Calculated properties

Ga1 Mg4 Zn1 (P4/mmm) by LDA (VWN) → density of states N(E) averaged over approximately E_F ± 0.2 eV 0.392 states/eV per atom
Au3 Mg5 (Cmmm) by PET-MAD-S 1.6 (machine-learned potential) → E_f -0.5 eV atom⁻¹
LiAgPb2S3 (Cm), on the lattice of NaLiPb2S3 by DFT-PBEsol → calculated band gap 0.8 eV
Ba3 Fe2 S9 Sr1 (P3m1) by DFT-PBEsol (remark: not the ground state) → E_f -1.1 eV atom⁻¹
Hf1 Ir1 Sb1 (P42/mmc) by HSE12s → calculated band gap 0.0 eV
Fe6 Ga1 Si1 (P-6m2) by DFT-PBEsol → volume per atom 11 A^3/atom
Cr1 Cu7 (Fm-3m) by MACE-MPA-0 (machine-learned potential) → v_L (polycrystal) 4.717 km s⁻¹, polycrystalline transverse sound velocity 2.300 km s⁻¹, θ_D from elastic constants 331.8 K
S4 Te1 Zr1 (P2/m) by rev-vdW-DF2 → E_f -0.9 eV atom⁻¹
F1 S1 Tb1 (P4/nmm) by DFT-PBEsol → volume per atom 16 A^3/atom; vs lab value: volume 16.55 Å³/atom (diffraction)
Hf2 S1 Se5 Ti1 (P3m1), (0001)-plane biaxial strain: +1% by HSE06+D3 → calculated smallest direct gap 0.889 eV, E(ε) − E(0) 2.367 meV atom⁻¹, direction-averaged in-plane stress σ_ip (positive for tension) 1.528 GPa
C1 S2 (P42/mnm), under 4 GPa by rVV10 (remark: without LO-TO splitting) → maximum zone-center phonon frequency (no LO-TO splitting) 1484 cm-1; vs lab value: C1 S2 (Cmce) at ambient pressure: highest zone-centre phonon 1530 cm⁻¹ (ATR infrared)
Cd1 Hg2 Te3 (P-3m1) by PET-OMat-S (machine-learned potential) → volume per atom 29 A^3/atom
B2 NiMn (Pm-3m), (001)-plane biaxial strain: +1% by PBEsol+SOC → density of states N(E) averaged over approximately E_F ± 0.2 eV 0.737 states/eV per atom, maximum local spin moment 3.421 Bohr magnetons, magnitude of the largest atomic orbital magnetic moment 0.045 Bohr magnetons
Ni1 Si3 Ti1 (Cmmm) by r²SCAN+rVV10 → density of states N(E) averaged over approximately E_F ± 0.2 eV 0.262 states/eV per atom
hexagonal BaF2, under 12 GPa by hybrid DFT (HSE06) → onset of the high-absorption region (α ≥ 10/μm) 9.273 eV, reflectance (589 nm) 5.818 %, RI at 589 nm 1.636, imaginary refractive index (589 nm) 0.000, RI at 193 nm 1.742, imaginary refractive index (193 nm) 0.000; vs lab value: BaF2 (Fm-3m) at ambient pressure: refractive index 1.45 (IR window material)
InAl3STe5 (Cm) by rVV10 → lowest Γ-point phonon frequency excluding acoustic modes (imaginary reported as negative) 27.13 cm-1
AgScS2 (P3m1) by B3LYP → lowest Γ-point phonon frequency excluding acoustic modes (imaginary reported as negative) 29.70 cm-1
Ir5Ni (P4/mmm), on the lattice of Ir5Pt by DFT (r2SCAN) → density of states N(E) averaged over approximately E_F ± 0.2 eV 1.103 states/eV per atom
Hf1 N3 Ti2 (C2/m), (010)-plane biaxial strain: +0.5% by PET-OMat-S (machine-learned potential) → volume per atom 10 A^3/atom
Ru1 S1 Zr6 (P-1) by DFT-PBEsol → density of states N(E) averaged over approximately E_F ± 0.2 eV 0.656 states/eV per atom, VRH shear modulus G 45.74 GPa, Hill-averaged Young's modulus 121.4 GPa, Poisson's ratio (Voigt–Reuss–Hill average) 0.327, v_L (polycrystal) 5.054 km s⁻¹, polycrystalline transverse sound velocity 2.564 km s⁻¹
Rh1 Ru1 Ti1 Tl1 (F-43m) by RPA@r²SCAN → E_f -0.3 eV atom⁻¹
Al1 Mn2 Zn1 (P4/mmm) by PET-OMat-S (machine-learned potential) (remark: without LO-TO splitting) → maximum zone-center phonon frequency (no LO-TO splitting) 337 cm-1
ordered Cd0.125Zn0.875S0.875Se0.125 (P3m1) by mTASK → onset of the high-absorption region (α ≥ 10/μm) 4.611 eV, reflectance (589 nm) 14.27 %, RI at 589 nm 2.214, imaginary refractive index (589 nm) 0.000, RI at 193 nm 2.797, imaginary refractive index (193 nm) 0.925
tellurite (TeO2) by rev-vdW-DF2 → volume per atom 15 A^3/atom; vs lab value: volume 15.36 Å³/atom (diffraction)
Cu2 Mg1 Y2 (P4/mbm) by PET-OMat-S (machine-learned potential) → E_f -0.3 eV atom⁻¹
Pb2FeNbO6 (Fm-3m) by PBEsol+DMFT (remark: not the ground state) → largest long-lived d-shell local moment in the paramagnetic state 4.677 Bohr magnetons, instantaneous d-shell moment (maximum over sites) 4.707 Bohr magnetons
Co1 N5 Zr4 (I4/m), in the ferromagnetic phase by hybrid DFT (HSE06) → calculated band gap 0.0 eV
Ba1 Ca1 H1 Sb1 (P63mc) by MACE-MPA-0 (machine-learned potential) → volume per atom 33 A^3/atom
C4 Hf1 P1 V4 (I4/mmm) by DFT-PBEsol → density of states N(E) averaged over approximately E_F ± 0.2 eV 0.680 states/eV per atom
K2 S4 Sr1 Zn2 (C2/m) by DFT-PBEsol → E_f -1.3 eV atom⁻¹
Mg2V2O7 (P-1), +3% biaxial strain in the (001) plane, other dimensions held by DFT (r2SCAN) → E(ε) − E(0) 14.14 meV atom⁻¹, direction-averaged in-plane stress σ_ip (positive for tension) 5.660 GPa
Hf2 Se3 Te3 W1 (Cm), under 4 GPa by rVV10 → density of states N(E) averaged over approximately E_F ± 0.2 eV 0.471 states/eV per atom, VRH shear modulus G 29.22 GPa, Hill-averaged Young's modulus 75.44 GPa, Poisson's ratio (Voigt–Reuss–Hill average) 0.291